Simulation summary

Formula & Symmetry & Method & Volume per atom [Å³/atom] & lab value \\
\hline
CoSn-type PbRh & - & r²SCAN & 21 & volume 20.61 Å³/atom (diffraction) \\
trigonal Cd$_2$LaSrGe$_2$ & P$\bar{3}$m1, no. 164 & r²SCAN & 27 & - \\
cubic ordered BaHf$_{0.5}$Zr$_{0.5}$O$_3$ & Fm$\bar{3}$m, no. 225 & r²SCAN & 15 & - \\
rhombohedral BeK$_2$Rb$_2$P$_2$ & R$\bar{3}$m, no. 166 & r2SCAN+rVV10 & 34 & - \\
CaHg2Pt3O6 & P-3m1 & r2SCAN+rVV10 & 15 & - \\
orthorhombic AgLi$_5$As$_2$ & Pmmn, no. 59 & HSE & 16 & - \\
orthorhombic TaAcO$_4$ & Cmc2$_1$, no. 36 & r²SCAN & 14 & - \\
tetragonal Rh$_2$KP$_2$ & I4/mmm, no. 139 & r2SCAN+rVV10 & 20 & volume 19.59 Å³/atom (diffraction) \\
hexagonal Pt$_2$Re$_2$B & P6$_3$/mmc, no. 194 & r²SCAN & 13 & - \\
cubic OsTi$_6$Sb & Pm$\bar{3}$, no. 200 & r²SCAN & 17 & - \\
NaSrZn2H2 & R3m & r²SCAN & 18 & - \\
AgGaBr4 & I41/a & r2SCAN+rVV10 & 30 & - \\
orthorhombic TaNaB$_2$O$_6$ & Pmn2$_1$, no. 31 & r²SCAN & 13 & - \\
tetragonal ScLiF$_4$ & I4$_1$/a, no. 88 & r²SCAN & 10 & - \\
Sr5TlGe2 & I4/mcm & r²SCAN & 35 & - \\
tetragonal Pb$_2$DyNa & P4/mmm, no. 123 & r²SCAN & 28 & - \\
tetragonal PdCa$_2$H$_4$ & I4/mmm, no. 139 & r2SCAN+rVV10 & 12 & - \\
orthorhombic SnSrSeS & Pmm2, no. 25 & r2SCAN+rVV10 & 28 & - \\
KCd4V3O12 & C2/c & r2SCAN+rVV10 & 14 & - \\
orthorhombic CdLi$_4$N$_2$ & Immm, no. 71 & r²SCAN & 14 & - \\
tetragonal MnBaSbF & P4/nmm, no. 129 & r²SCAN & 25 & - \\
trigonal CaOHI & P3m1, no. 156 & r2SCAN+rVV10 & 19 & - \\
monoclinic Ga$_2$BaO$_4$ & Cm, no. 8 & HSE & 17 & - \\
tetragonal MgKCl$_3$ & P4/mbm, no. 127 & r²SCAN & 24 & - \\